orthorhombic In3Ta2HfTi6 (Cmmm) by HSE (remark: without LO-TO splitting) -> highest optical phonon frequency at Γ 253 cm^-1
B2 GaCo (Pm-3m), +2% equibiaxial strain in (111) by HSE (remark: without LO-TO splitting) -> highest optical phonon frequency at Γ 254 cm^-1
rhombohedral Pb2RuCaO6 (R-3) by GGA-PBEsol (remark: without LO-TO splitting) -> highest optical phonon frequency at Γ 683 cm^-1
rhombohedral Ge3Si2 (R-3m), +4.5% equibiaxial strain in (0001) by Tersoff (force field) (remark: without LO-TO splitting) -> highest optical phonon frequency at Γ 437 cm^-1
triclinic Sn3Mg4GeP8 (P1) by GGA-PBEsol (remark: without LO-TO splitting) -> highest optical phonon frequency at Γ 367 cm^-1
monoclinic Pt3NiLa4Si4 (C2), pressure: 0.5 GPa by GGA-PBEsol (remark: without LO-TO splitting) -> highest optical phonon frequency at Γ 345 cm^-1
orthorhombic PdZnTi4 (Cmmm) by GGA-PBEsol (remark: without LO-TO splitting) -> highest optical phonon frequency at Γ 305 cm^-1
In2Ga2PAs3 (P3m1), +1.2% uniaxial strain along [0001] by r²SCAN (remark: without LO-TO splitting) -> highest optical phonon frequency at Γ 325 cm^-1
α-Bi2Te3, [1-100] axis strained uniaxially by -3.6% by r2SCAN+D3(BJ) (remark: without LO-TO splitting) -> highest optical phonon frequency at Γ 150 cm^-1; vs measured: unstrained Bi2Te3 (rhombohedral, R-3m): highest zone-centre phonon = 133 cm⁻¹ (300 K, Raman)
monoclinic BiYAg2Te4 (P2/m), using the Na2YBiTe4 cell parameters by r²SCAN (remark: without LO-TO splitting) -> highest optical phonon frequency at Γ 148 cm^-1
monoclinic Ag2CuAu3 (C2/m) by PET-MAD-S 1.6 (machine-learned potential) (remark: without LO-TO splitting) -> highest optical phonon frequency at Γ 174 cm^-1
rhombohedral AlGa4P2As3 (R3m), (0001) biaxial strain, ε_∥ = +3%, ε_⊥ = 0 by HSE (remark: without LO-TO splitting) -> highest optical phonon frequency at Γ 396 cm^-1
BaAgAl (P4/nmm) by GGA-PBEsol (remark: without LO-TO splitting) -> highest optical phonon frequency at Γ 226 cm^-1
rhombohedral PbMgF6 (R-3) by r²SCAN (remark: without LO-TO splitting) -> highest optical phonon frequency at Γ 565 cm^-1
rhombohedral Al3NiTi2 (R-3m) by r²SCAN (remark: without LO-TO splitting) -> highest optical phonon frequency at Γ 546 cm^-1
tetragonal AgLiB2Te4 (I-4) by r²SCAN (remark: without LO-TO splitting) -> highest optical phonon frequency at Γ 528 cm^-1
hexagonal ZnHf4C2P (P-6m2) by MACE-MPA-0 (machine-learned potential) (remark: without LO-TO splitting) -> highest optical phonon frequency at Γ 421 cm^-1
rhombohedral CoRbF6 (R-3m), using the RbIrF6 cell parameters by GGA-PBEsol (remark: without LO-TO splitting) -> highest optical phonon frequency at Γ 655 cm^-1
orthorhombic SnCu2Te3 (Imm2), +0.8% equibiaxial strain in (001) by PET-MAD-S 1.6 (machine-learned potential) (remark: without LO-TO splitting) -> highest optical phonon frequency at Γ 183 cm^-1
monoclinic Al4SiGe3P4 (Cm) by GGA-PBEsol (remark: without LO-TO splitting) -> highest optical phonon frequency at Γ 434 cm^-1
hexagonal InCu3Ag2 (P-62m) by PET-MAD-S 1.6 (machine-learned potential) (remark: without LO-TO splitting) -> highest optical phonon frequency at Γ 203 cm^-1
tetragonal AlGa2AuBa (I-4m2) by GGA-PBEsol (remark: without LO-TO splitting) -> highest optical phonon frequency at Γ 240 cm^-1
orthorhombic SnAlAu2Sr (Imm2) by GGA-PBEsol (remark: without LO-TO splitting) -> highest optical phonon frequency at Γ 334 cm^-1
cubic OsBaO3 (Pm-3m), pressure: 4 GPa by CHGNet 0.3.0 (machine-learned potential) (remark: without LO-TO splitting) -> highest optical phonon frequency at Γ 505 cm^-1